Calculations on Sr2ZrMnO6 (P4/mmm, no. 123) with PBEsol (remark: doubtful) yield a mean density of states in a window of roughly ±0.4 eV centred on EF of 0.155 states/eV per atom and a spin polarization near the Fermi level of 83.14 %. Calculations on a (101)-oriented W2Ni surface (I4/mmm, no. 139) (8.9 Å thick film) with RPBE yield a WF of 3.85 eV. Calculations on a sheet of TlGaSeTe (R3m) (3 layers) with PBE+D3 (remark: doubtful) yield a WF of 4.56 eV. With PET-MAD-S 1.6 (machine-learned potential), we obtain for CuAu-ordered GaAlAs2 a maximum zone-centre vibrational frequency of the computational cell of 367.8 cm^-1. With PBE, we obtain for a Co-on-Ni substitution (CoNi) (site 2 of 2) in Fe3Ni2 (P4/mmm, no. 123) (Co doping level: 12.5%) a unit-cell parameter a of 2.506 Å, a c of 18.17 Å, an average bond length at the dopant site (12 nearest neighbors) of 2.508 Å and a per-atom volume change ΔV/V0 of 0.040 %. With PBE, we obtain for BaSrLa2Cu2B2O10 (P4, no. 75) a theoretical band gap of 0.00 eV. Calculations on a neutral Ga vacancy (site 2 of 3) in Ga3Al3PSb5 (P3m1) (36-atom cell, from the pure elements) with LDA (remark: doubtful) yield an E_form of 2.03 eV. With r2SCAN, we obtain for the (11-20) surface of B2NP (R3m) (8.7 Å film) a VBM depth below vacuum of 5.01 eV. With PBEsol, we obtain for a neutral H interstitial defect (H_i) in K2TaNbO6 (P4/mmm, no. 123) (supercell of 40 atoms) (remark: doubtful) a total spin magnetic moment of the cell of 0.333 Bohr magnetons and a maximum atom-resolved spin moment of 0.161 Bohr magnetons. Calculations on zinc-blende InP (F-43m) with LDA yield a theoretical band gap of 0.58 eV. Experiment gives it a band gap of 1.42 eV (zincblende, 0 K). Calculations on a (100)-oriented beta-GaAlO3 surface (17.7 Å thick film) with HSE06@PBE yield a VBM depth below vacuum of 8.42 eV. With PBE, we obtain for MnCo2ZnF8 (Pm, no. 6) a net magnetic moment μ of 0.92 μB per atom. With r2SCAN, we obtain for Pt2Ni2SiGe3 (Pm) a mean density of states in a window of roughly ±0.4 eV centred on EF of 0.318 states/eV per atom. With PBEsol, we obtain for a (10-10) film of CV2 (film thickness ~10 Å) a unit-cell parameter a of 2.868 Å, a cell length b of 4.487 Å, an average nearest-neighbor distance ⟨dNN⟩ of 1.987 Å and a vertical height h between the lowest and highest atoms of 8.558 Å. Calculations on SnGeSiN4 (Pm, no. 6) with PBE (remark: doubtful: it includes the strain energy of another functional's geometry) yield an E_form of -0.12 eV/atom. Calculations on a sheet of α-germanium monosulfide (1 ML) with optB88-vdW yield an electron affinity (EA) of 3.15 eV. In the lab, GeS (Pnma) shows an electron affinity of 4.11 eV (photoemission ionisation energy minus band gap).